DFT results

Formula  Symmetry  System  Functional  Remark  Result  measured
CoCuSi2(100) surface  No. 31  thickness t = 10.2 Å  DFT-PBEsol  -  density of states N(E) averaged over approximately EF ± 0.2 eV 0.457 states/eV per atom  -
β-trigermanium tetranitride  -  Al_Ge defect, 1 in every 12 substituted  vdW-DF-cx  doubtful: the moment doesn't fit the electron count, so bands are partly filled on this k-mesh  total spin moment ms of the cell 0.805 μB; maximum local spin moment 0.182 μB  -
chalcopyrite silver selenogallate  No. 122  Hg_Ga defect, 1 in every 8 substituted  DFT-PBEsol  -  calculated gap between the highest occupied and lowest unoccupied levels 0.000 eV  -
YPtZn(110) surface  No. 107  thickness t = 12.4 Å  DFT-PBEsol  -  calculated energy gap 0.00 eV  -
ordered Sc0.25In0.25Al0.125Ga0.375N  No. 12  -  PET-MAD-S 1.6 (machine-learned potential)  -  mean atomic volume 10.5 Å3/atom  -
GST225(010) surface  No. 8  thickness t = 12.2 Å  DFT-PBE  -  surface energy per unit area 0.11 J/m^2  -
ditantalum silicide  No. 140  Sn_Si defect, 12.5% Sn doping  DFT-PBEsol  -  density of states N(E) averaged over approximately EF ± 0.4 eV 0.608 states/eV per atom  -
rutile-type silicon(IV) oxide(100) surface  -  thickness t = 4.2 Å  DFT-PBE  -  calculated lowest direct band-gap energy E_dir 4.626 eV  bulk SiO2 (P42/mnm): optical gap = 8.75 eV (single crystal, 290 K, optical absorption threshold)
cubic SrF2  Fm-3m  (111) surface, 10.2 Å film  PW91  doubtful: it includes the strain energy of another functional's geometry  surface energy per unit area 0.34 J/m^2  surface energy = 0.42 J/m² (single crystal, (111) face, cleavage)
Li2CuMoWO8  No. 1  Cu_Li^{×} defect (site 2 of 2), supercell of 26 atoms  DFT-r2SCAN  -  calculated largest gap near EF 0.920 eV; calculated gap between the highest occupied and lowest unoccupied levels 0.000 eV  -
beta-trisilicon tetranitride(0001) surface  -  thickness t = 5.9 Å  PBE+D3(BJ)  -  electron affinity χ 3.91 eV  Si3N4 (amorphous): electron affinity = 2 eV
ordered Sn0.25Si0.75O2  No. 10  N_O defect (site 4 of 4), 6.25% N doping  DFT-r2SCAN  -  total spin moment ms of the cell 1 μB; maximum local spin moment 0.592 μB  -
zinc-blende GaAs  F-43m  -  PBE+D3(BJ)  -  mean atomic volume 23.2 Å3/atom  volume = 22.59 Å³/atom (diffraction)
ordered BiSbTe2.5Se0.5  No. 8  2D sheet, 1L nanosheet  DFT-HSE06  doubtful  electron affinity χ 4.39 eV  -
antifluorite dipotassium hexabromoplatinate  -  -  DFT-HSE06  -  calculated largest gap near EF 1.875 eV; calculated gap between the highest occupied and lowest unoccupied levels 1.875 eV  -
antifluorite Mg2Sn  Fm-3m  (111) surface, 3.9 Å film  DFT-PBE  -  VBM depth below vacuum 3.70 eV  -